First-principles data

* TlAg2AuS2 [C2/c]: LDA (remark: doubtful: it includes the strain energy of another functional's geometry) E_f -0.05 eV atom⁻¹
* Hf3Se4Te2 [C2/m], under an applied pressure of 1.5 GPa: HSE06+D3(BJ) calculated direct gap E_g,dir 0.718 eV
* C18H4Cl4N4S4 [P-1], under an applied pressure of 2 GPa: LDA hole effective mass (harmonic mean over directions) 1.032 m0
* Mg2Sc2O5 [P63/mmc], -4.5% uniaxial strain along [1-100], other dimensions held: r²SCAN ΔE vs. the undeformed cell 21.12 meV atom⁻¹, uniaxial tensile stress (negative in compression) -12.17 GPa
* TiRh4Zn2Ge [P4/mmm], P4/mmm atomic arrangement with 33% mixed pairs: GGA-PBEsol average volume per atom 13.4 Å^3/atom
* ScGa2YN4 [Pmm2]: PBE0 calculated direct gap E_g,dir 3.979 eV, optical transition energy (median) 7.924 eV
* Ca8Sn3GeP8 [P1]: GGA-PBEsol electron band mass 0.70 m0
* C2H2Cl4 [P21/c], at 1.5 GPa: SevenNet-l3i5+D3(BJ) (machine-learned potential) lowest q = 0 optical phonon frequency ν_opt (minus sign if imaginary) 11.38 cm^-1
* Pb4HgSe2Te3 [I4mm]: GFN1-xTB (tight binding) average volume per atom 28.0 Å^3/atom
* IrO2 [Pa-3]: rSCAN average volume per atom 9.8 Å^3/atom [measured: IrO2 (P42/mnm): volume = 10.68 Å³/atom (diffraction)]
* PtAgCu2Al6 [P3m1]: HSE03+SOC average volume per atom 15.9 Å^3/atom
* MgNbFeAl [F-43m], in the MgNbRuAl lattice: N12 maximum local spin moment 0.158 μ_B, Hill-averaged Poisson ratio 0.305, aggregate compressional wave velocity V_P 5.536 km/s, speed of sound (shear waves, polycrystal) 2.934 km/s, Debye temperature (elastic) 392.7 K